Simulation summary

We ran GGA-PBEsol on MgPtAs (space group F4̄3m) and found that its volume is 18.4 Å3/atom.
When Al3GaP2Sb2 (space group Pm) is calculated with DFT-LDA, the hole conductivity effective mass (directional harmonic mean) is 0.254 m₀ and the energy of mixing ΔE_mix (reference states: Al₂PSb and Ga₂PSb, both in space group Pmc21) is 0.227 meV/atom.
We ran HSEsol on Sc₃In₃HfSe₈ (space group R3̄m) and found that its theoretical direct band gap is 0.515 eV.
When Tl₂Ga₂S₃Te (space group P3m1) (pressure: 1 GPa) is calculated with DFT-LDA, the volume is 24.7 Å3/atom.
We ran HSE on MoAgCu₂ (space group Pmm2) and found that its theoretical electronic band gap is 0.00 eV.
When RuO₄ (space group I4̄2m) (pressure: 3 GPa) is calculated with vdW-DF3-opt2 (remark: without LO-TO splitting), the highest-frequency Γ mode without LO–TO splitting is 939 cm-1.
As measured, Li2O2 (P63/mmc) has a formation enthalpy of -634.3 kJ/mol (298.15 K). When LiO (space group P4₂/mmc) is calculated with HSE (remark: doubtful: it includes the strain energy of another functional's geometry), the ΔEf is -0.96 eV/atom.
When RbCdIrBr₄Cl₂ (space group C2) (biaxially strained by +2.4% in the (100) plane) is calculated with GGA-PBEsol, the volume is 32.9 Å3/atom.
When Ca₂Zn₅O₇ (space group R3m) is calculated with GGA-PBEsol, the conduction-band effective mass is 0.23 m₀.
When TiAgZnIn (space group P4mm) is calculated with r²SCAN, the average DOS within approximately ±0.2 eV of the Fermi level is 0.522 states/eV per atom, the average Fermi velocity is 4.217 10⁵ m/s, the direction-averaged Drude plasma frequency is 4.132 eV, the unscreened plasma energy in the basal plane is 4.182 eV, the free-carrier plasma energy in the c direction is 4.031 eV and the direction-averaged ρλ is 14.67 10⁻¹⁶ Ω m².
When LiNbO3 (R3c) is measured, the smallest direct gap is 3.9 eV (single crystal, 298 K, direct transition). When ferroelectric LiNbO₃ (space group R3c) is calculated with DD-r2SCANH, the theoretical direct band gap is 5.788 eV.
When W₄S₂TeSe₅ (space group Cm) is calculated with r2SCAN+rVV10, the conduction-band effective mass is 0.46 m₀.
When YScCu (space group I4mm) (same cell size and shape as YScAg) is calculated with HSE, the theoretical electronic band gap is 0.00 eV.
When AlN (space group P4₂/mnm) ((110) in-plane biaxial strain of +2%, no out-of-plane cell relaxation) is calculated with MEAM (force field) (remark: doubtful: it relaxed to a cell whose proportions differ from the given one's by over 8%), the E_strained − E_unstrained is 13.74 meV/atom and the mean biaxial stress (tension positive) is 9.650 GPa.
Measurements on unstrained TiCu (P4/nmm) find a volume of 14.22 Å³/atom (diffraction). We ran EAM (force field) on gamma-TiCu (space group P4/nmm) (biaxially strained by -1.2% in the (100) plane) and found that its volume is 14.8 Å3/atom.
We ran rVV10 on Ti₂CrMn₂Fe (space group C2/m) (remark: doubtful) and found that its theoretical electronic band gap is 0.00 eV.